compound, symmetry, case, theory, remark, V/N [Å^3/atom], experiment
AsTlF₆, "R-3, no. 148", -, PET-MAD-S 1.6 (machine-learned potential), -, 15.0, -
AlTi₄C₂Se, "P-6m2, no. 187", -, DFT-PBEsol, -, 13.4, -
ordered Mg₀.₂₅Cd₀.₇₅Se₀.₂₅Te₀.₇₅, "P3m1, no. 156", ε_biax = -2.4% in the (0001) plane, DFT-PBEsol, -, 31.6, -
Ta3Cu2, I4/mmm, -, DFT-PBEsol, -, 15.3, -
CH₄N₂O, "Pnma, no. 62", -, HSE06+D3, -, 8.2, -
molybdenum diselenide (MoSe₂), "C2/m, no. 12", -, rVV10, -, 21.6, -
CoMn₄Ta₅, "P4/mmm, no. 123", -, PET-OMat-S (machine-learned potential), -, 14.4, -
Ni₂RhNb, "P4/mmm, no. 123", -, DFT-r2SCAN, -, 12.9, -
Sc4S3, Cmmm, -, PET-MAD-S 1.6 (machine-learned potential), -, 19.2, -
Zr₄CN₃, "Cmmm, no. 65", -, DFT-r2SCAN, -, 12.3, -
SnIrS₄, "P2/m, no. 10", -, rVV10, -, 20.2, -
In2AlGaS4, C2, C2 order with 33% unlike pairs, PET-OMAD-S (machine-learned potential), -, 23.2, -
Ag₃Ti, "I4/mmm, no. 139", -, EAM (force field), -, 17.3, -
HfRb₄S₄, "I-42m, no. 121", -, DFT (LDA), doubtful: it relaxed to a cell whose proportions differ from the given one's by over 8%, 38.5, -
P, R-3m, +1.2% uniaxial strain along [0001], HSE06+D3, -, 28.8, "unstrained P (Cmce): volume = 19.03 Å³/atom (293 K, diffraction)"
In3GaPAs3, Cm, +1% biaxial strain in the (001) plane, DFT-PBEsol, -, 26.3, -
BiHfMg₂O₆, "R3, no. 146", ε_biax = +2.4% in the (0001) plane, DFT-r2SCAN, -, 12.3, -
silver thioarsenate (Ag₃AsS₄), "Pmn2₁, no. 31", 1.5 GPa, PET-OMat-S+D3(BJ) (machine-learned potential), -, 21.0, Ag3AsS4 (Pmn21) at ambient pressure: volume = 22.33 Å³/atom (diffraction)
InCsS₂, "R-3m, no. 166", -, LAK, -, 27.9, -
MoTa₂Ti, "Fm-3m, no. 225", -, EAM (force field), -, 17.4, -
Ca₂SrTeN₄, "Pmn2₁, no. 31", -, DFT-PBEsol, -, 18.0, -
NiPt₂Zr₃Ge₃, "P3m1, no. 156", -, DFT-HSE06, -, 18.5, -
CuRh₅, "P-3m1, no. 164", -, rVV10, -, 14.2, -
ZnCuRhY₃Mg₃, "P-6, no. 174", -, DFT-PBEsol, -, 20.9, -
Al₂ScLaO₆, "P-3m1, no. 164", under uniaxial strain of +0.5% in the [11-20] direction, PET-OMat-S (machine-learned potential), -, 12.1, -
ordered K₀.₇₅Na₀.₂₅NbO₃, "Im-3m, no. 229", ε_biax = -2.4% in the (111) plane, PET-OMat-S (machine-learned potential), -, 12.9, -
In4PbGe3Te4, Pm, -, HSE06+D3(BJ), -, 31.1, -
BaCaSn2O6, R32, -, DFT-HSE06, -, 13.4, -
InBa, "P-1, no. 2", -, DFT-HSE06, -, 38.7, -
Sn₃CdPb₂S₆, "C2/m, no. 12", -, DFT-PBEsol, -, 24.0, -
Pb2CdBeSe4, P3m1, -, DFT-PBEsol, -, 28.8, -
Co2Pd2GeSi, P4mm, -, DFT-HSE06, doubtful, 14.6, -